DFT results

Compound, Symmetry, Case, Functional, Atomic volume [Å^3/atom], measured
Ir2 Mg2 Y1, #139, -, optB88-vdW, 19.6, -
Bi1 Rb1 S2, #160, -, DFT-r2SCAN, 29.0, -
S1 Se1 Te4 Zr3, #156, -, r²SCAN+rVV10, 28.7, -
silver aluminum sulfide, #115, -, DFT-PBEsol, 20.7, AgAlS2 (P3m1): volume 18.14 Å³/atom (diffraction)
wurtzite indium phosphide, #186, under uniaxial strain of -2.4% in the [11-20] direction, DFT-r2SCAN, 25.5, unstrained InP (F-43m): volume 25.41 Å³/atom (diffraction)
Cl1 Cs1 H1 O1 Rb1, #1, -0.75% (001) biaxial strain, GAM, 28.3, -
K4 Pd1 Pt1 S4, #8, -, r²SCAN+D3(BJ)-ATM+SOC, 24.4, -
Ti3MoAl2, P4/mmm, -, DFT-PBEsol, 15.7, -
Ba1 Cl6 K1 Rb1 Sr1, #146, -, DFT-r2SCAN, 36.0, -
nickel nitride, #182, -1.2% (10-10) biaxial strain, DFT-PBEsol, 9.4, -
Hf1 In3 N4, #221, +1.6% (110) biaxial strain, DFT-PBEsol, 12.9, -
chalcopyrite zinc tin phosphide, -, +1% (001) biaxial strain, PET-OMat-S+D3(BJ) (machine-learned potential), 22.6, -
Ge1 Si1 W2, #47, -, PET-OMAD-S (machine-learned potential), 14.8, -
Ga1 Gd1 Ir3 Y1, #160, -, DFT-PBEsol, 17.6, -
Ge2 Ta1 Ti1, #47, -, PET-OMat-S (machine-learned potential), 16.6, -
Br3 Cl3 Rb2 Te1, #8, -, r²SCAN+rVV10, 31.6, -
Cu2 Sn3, #164, -, AM05, 20.6, -
Hf3NbC2Si2, P3m1, -, DFT-r2SCAN, 15.0, -
hexagonal FeGe, P6/mmm, -, r²SCAN+rVV10, 14.7, FeGe (P213): volume 12.89 Å³/atom (diffraction)
Cd1 S3 Te1 Zn3, #156, -, r²SCAN-L, 23.1, -
As1 Ru1 Ti1, #189, -, DFT-PBEsol, 14.6, -
P3 Y2 Zr1, #69, -, DFT-HSE06, 20.9, -
InGaNSb, Pm, -, DFT-PBEsol, 20.3, -
Ag1 At2 H4 Li5, #21, -, optB88-vdW, 16.2, -
Ba1 C4 N4 Pb1 S4, #5, -, DFT-PBEsol, 19.7, -
Sc1 Y1 Zn6, #123, -, DFT-r2SCAN, 16.7, -
Cd3 Hg1 Te4, #156, -, DFT-PBEsol, 34.3, -
Ag1 Al1, #131, -, DFT (LDA), 15.7, Ag1 Al1 (R-3m): volume 17.18 Å³/atom (diffraction)
Ca1 Cl2 Cs2 I2, #139, -, DFT-PBEsol, 39.3, -
MgTe, R-3m, -, DFT (LDA), 31.1, MgTe (P63mc): volume 32.42 Å³/atom (diffraction)
Hf2 Se6 Ti1, #148, -, rVV10, 24.7, -
Li3 O4 U1, #139, -, DFT-PBEsol, 10.3, -